PET-MAD-S 1.6 (machine-learned potential) gives cubic Ag₃NbS₄ (space group P-43m) (remark: without LO-TO splitting) a maximum zone-center phonon frequency (no LO-TO splitting) of 387 cm^-1.
revPBE predicts that tetragonal Te₂MoO₉ (space group P4/mmm) (on the lattice of W2MoO9) has a D(E) averaged from about 0.4 eV below to about 0.4 eV above E_F of 0.190 states/eV per atom.
r²SCAN predicts that tetragonal WV₂MoO₁₀ (space group P-4) (-1% uniaxial strain along [100]) has a maximum site-projected spin moment of 0.978 μB, a strain-induced change in total energy of 0.474 meV/atom and a uniaxial stress (tension positive) of -1.062 GPa.
GGA-PBE gives cubic ErFe₄Sn₁₂ (space group Im-3) an enthalpy of formation of 0.08 eV/atom.
GGA-PBE predicts that NaTl-type LiCd has a crystallographic density D_x of 5.230 g cm⁻³, an average nearest-neighbor distance of 2.909 Å, a unit cell dimension a of 6.718 Å and an average distance from the Cd site to its 8 nearest neighbors of 2.909 Å. As measured, it has a = 6.701 Å (NaTl type (B32)).
GGA-PBEsol gives Ni (space group Fm-3m) a single-crystal elastic constant C12 of 185.8 GPa, a single-crystal elastic constant C44 of 150.4 GPa, a maximum site-projected spin moment of 0.667 μB, a Poisson's ratio (Voigt–Reuss–Hill average) of 0.297, a polycrystalline longitudinal elastic wave velocity v_l of 6.320 km/s and a polycrystalline shear wave velocity of 3.396 km/s. In the lab, it shows a C12 of 154.9 GPa (single crystal, 300 K), a C44 of 124.7 GPa (single crystal, 293 K, adiabatic), an ordered moment of 0.62 μB (for Ni, neutron scattering), a Poisson's ratio of 0.31 (293 K), a longitudinal speed of sound of 5.6 km/s (isotropic) and a transverse speed of sound of 3 km/s (polycrystal, 295 K).
GGA-PBEsol gives β-Ge₃N₄ (space group P6₃/m) (+2.4% biaxial strain in the (0001) plane) an out-of-plane strain ε_⊥ for the (0001) orientation of -1.033 %.
PBE+D3(BJ) gives Te-I (-1.6% biaxial strain in the (0001) plane) a mean atomic volume of 31.1 A^3/atom. When unstrained Te (P3121) is measured, the volume is 33.94 Å³/atom (diffraction).
GGA-PBEsol predicts that monoclinic LaScSi₂O₇ (space group C2) has a CBM effective mass of 2.03 m₀.
PET-OMAD-S (machine-learned potential) gives rhombohedral NaSn₂As₂ (space group R-3m) (-1.2% uniaxial strain along [1-100]) a strain-induced change in total energy of 0.680 meV/atom and a uniaxial stress (tension positive) of -0.743 GPa.
PBE0@PBE gives rhombohedral Ge₂SiN₄ (space group R3m) (+4.5% biaxial strain in the (11-20) plane) a computed E_g^dir of 3.198 eV.
rev-vdW-DF2 predicts that monoclinic Ge₈SSe₇ (space group Cm) has a mean atomic volume of 23.2 A^3/atom.